Computed values

| compound | space group | case | method | remark | result | experiment |
|---|---|---|---|---|---|---|
| NbGa | Pnma | - | HSE06 | - | Debye temperature from elastic wave velocities 449.2 K | - |
| ordered In0.2Al0.4Ga0.4Sb | Cm | Cm order | PET-OMat-S (machine-learned potential) | - | ΔEf -0.13 eV atom⁻¹ | - |
| Ge3Si2C | P3m1 | at 6 GPa | r²SCAN | - | mean atomic volume 17.2 A^3/atom | - |
| perovskite MgGeO3 | Pnma | - | PBEsol | - | mean atomic volume 9.3 A^3/atom | MgGeO3 (C2/c): volume 10.88 Å³/atom (293 K, diffraction) |
| Sn4GeSiC2 | Pm | +4.5% uniaxial strain along [100] | HSE06 | - | calculated band gap 0.00 eV | - |
| SrCu3Ge4O12 | Im-3 | - | r²SCAN | doubtful: two programs disagree under PBEsol | bulk modulus K 228 GPa | - |
| BeMn3Te4 | P-4m2 | +2.25% uniaxial strain along [110] | SevenNet-l3i5 (machine-learned potential) | - | mean atomic volume 29.9 A^3/atom | - |
| TiV2CrN4 | Cmmm | - | HSE06 | doubtful | calculated band gap 0.00 eV | - |
| Mo3Co2NiSi3 | P3m1 | -1% uniaxial strain along [1-100] | r²SCAN | - | average DOS within approximately ±0.2 eV of the Fermi level 0.527 states/eV per atom; strain energy per atom 0.395 meV/atom; uniaxial stress (+ tensile, − compressive) -1.023 GPa | - |
| K2NaYCl6 | R-3 | -3% biaxial strain in the (0001) plane | HSE06 | - | calculated band gap 6.82 eV | - |
| TaPt3 | I4/mmm | - | PBEsol | - | bulk modulus K 290 GPa | - |
| Fe5Al3 | Im-3m | +2% biaxial strain in the (001) plane | r²SCAN | - | average DOS within approximately ±0.2 eV of the Fermi level 0.718 states/eV per atom; spin polarization ratio near the Fermi energy -44.33 %; largest single-site spin moment (m_max) 2.719 μB | - |
| Co2Ni3 | C2/m | - | EAM (force field) | - | mean atomic volume 11.0 A^3/atom | - |
| Pt4CoAl5 | P4/mmm | - | HSE06 | - | net spin moment 0.12 Bohr magnetons per atom | - |
| LuPt2Al | Fm-3m | - | BEEF-vdW | - | average DOS within approximately ±0.2 eV of the Fermi level 0.440 states/eV per atom; avg. Fermi velocity vF 8.112 10⁵ m/s | - |
| TiW2NiSi4 | Pm | - | SevenNet-l3i5 (machine-learned potential) | - | mean atomic volume 14.1 A^3/atom | - |
| LiAcFeH6 | P3m1 | -1% uniaxial strain along [0001] | HSE06 | - | calculated band gap 2.82 eV | - |
| TiNbInC | P-3m1 | - | r²SCAN | - | elastic modulus C33 277.1 GPa; elastic modulus C44 103.4 GPa; Poisson's ratio (Voigt–Reuss–Hill average) 0.217; polycrystalline longitudinal sound velocity 6.415 km/s; speed of sound (shear waves, polycrystal) 3.855 km/s; Debye temperature from elastic wave velocities 510.2 K | - |
| dimolybdenum nitride | P42/mnm | on the lattice of V2N | r²SCAN | - | average nearest-neighbor distance 1.909 Å; average Mo-site bond length (3 nearest neighbors) 1.979 Å | - |
| CoPt2 | I4/mmm | on the lattice of CoCu2 | PBEsol | - | avg. Fermi velocity vF 4.670 10⁵ m/s; spin polarization ratio near the Fermi energy -6.38 %; largest single-site spin moment (m_max) 1.491 μB | - |
| C9H8ClNO3 | P-1 | at 6 GPa | TASK | doubtful | hole conductivity effective mass (directional harmonic mean) 3.420 m_0 | - |
| CoZr4N5 | I4/m | spins alternating (101) planes | HSE06 | - | average DOS within approximately ±0.4 eV of the Fermi level 0.166 states/eV per atom; largest single-site spin moment (m_max) 2.149 μB; total energy with respect to the ferromagnetically initialised solution -12.66 meV per Co atom | - |
| Ta8Nb3 | C2/m | -1% biaxial strain in the (001) plane | PBEsol | - | calculated band gap 0.00 eV | - |
| CsBe4As3 | P4/mmm | +1.5% uniaxial strain along [001] | PBEsol+D3 | - | mean atomic volume 18.1 A^3/atom | - |
| C4H10Cl2N10Zn | C2/c | at 12 GPa | HISS | doubtful | hole conductivity effective mass (directional harmonic mean) 2.849 m_0 | - |
| CoRh3Cu4Al8 | Imm2 | +1.5% biaxial strain in the (001) plane | PET-OMat-S (machine-learned potential) | - | strain energy per atom 5.829 meV/atom; mean in-plane normal stress in the tension-positive convention 4.565 GPa | - |
| CaV4O10 | Pmm2 | spins ferromagnetic | PBEsol | - | ΔEf -2.46 eV atom⁻¹ | - |
| HfSeHBr | R3m | - | LDA | - | hole conductivity effective mass (directional harmonic mean) 0.671 m_0; G_VRH 33.29 GPa; Young's modulus (Voigt–Reuss–Hill average) 82.43 GPa; elastic modulus C11 179.8 GPa; elastic modulus C12 47.54 GPa | - |
| CsAlS2 | C2/c | - | evGW0@r2SCAN | - | calculated Eg (direct) 5.641 eV | - |
| α-Ta2C | P-3m1 | +1.5% biaxial strain in the (11-20) plane | r²SCAN | - | lattice strain perpendicular to the (11-20) planes -0.935 % | - |
| LaCo2B2 | I4/mmm | - | SCAN | doubtful: it includes the strain energy of another functional's geometry | ΔEf -0.46 eV atom⁻¹ | - |
| SnZr2Te3Se3 | P3m1 | - | LDA | - | average DOS within approximately ±0.2 eV of the Fermi level 0.274 states/eV per atom | - |